compound & symmetry & system & method & remark & result & measured \\
\hline
Zr6FeS2 & P-62m & - & DFT-r2SCAN & - & mass density 6.734 g/cm^3; mean nearest-neighbour distance 2.694 Å; cell length a 7.356 Å; cell length c 3.512 Å; mean interatomic distance between sulfur and its 9 nearest neighbouring atoms 2.816 Å & - \\
Ta$_{3}$NbC$_{4}$ & No. 187 & O incorporated on the C sublattice (OC) (next to 5 Ta), 1 in every 16 substituted & rSCAN & - & density of states within about 0.4 eV of the Fermi energy 0.419 states/eV per atom & - \\
LiGe$_{2}$N$_{3}$ & No. 36 & Al incorporated on the Ge sublattice (AlGe), 1 in every 12 substituted & DFT-PBEsol & - & net μ$_{spin}$ per cell 0.998 μB; maximum local spin moment 0.366 μB & - \\
SnGeSi4 & P-1 & neutral Si-on-Ge antisite, 36-atom cell & DFT-PBE & - & theoretical widest band gap in the vicinity of the Fermi level 0.568 eV; theoretical energy of the lowest unoccupied state relative to the highest occupied state 0.568 eV & - \\
TiNbGe$_{2}$Si$_{2}$ & No. 5 & (100) surface, 6.5 Å thick film & DFT-PBE & - & density of states within about 0.2 eV of the Fermi energy 0.568 states/eV per atom & - \\
SiGe & No. 1 & neutral vacancy on the Ge sublattice (VGe) (site 2 of 5), supercell size: 30 atoms & DFT (LDA) & doubtful: a label or description may not fit the structure that was computed & net μ$_{spin}$ per cell 0.002 μB; maximum local spin moment 0.000 μB & - \\
Si$_{4}$Ge$_{3}$Sn & No. 156 & neutral Ge self-interstitial (Ge$_{i}$), 32-atom supercell, elemental reference states & DFT-PBE & - & formation energy 1.97 eV & - \\
cadmium metasilicate & No. 8 & - & DFT-PBE & - & volume 11.7 A^3/atom & CdSiO3 (P21/c): volume = 12.62 Å³/atom (293 K, diffraction) \\
MnPS3 & C2/m & sheet, 2 layers & rev-vdW-DF2 & not the ground state & net magnetization 1.00 μ_B/atom & - \\
HgZnS$_{2}$ & No. 156 & In incorporated on the Zn sublattice (InZn), 1 in every 9 substituted & DFT-PBE & - & energy of substitution 0.89 eV & - \\
FeSi-type manganese monosilicide & - & (001) surface, 4.5 Å thick film & DFT-PBE & - & WF 4.43 eV & - \\
Pb$_{2}$SSe & No. 166 & (11$\bar{2}$0) surface, 10.8 Å thick film & PBE0@PBE & - & theoretical band gap E$_{g}$ 1.24 eV & bulk PbS0.5Se0.5 (alloy, Fm-3m): band gap = 0.33 eV (300 K) \\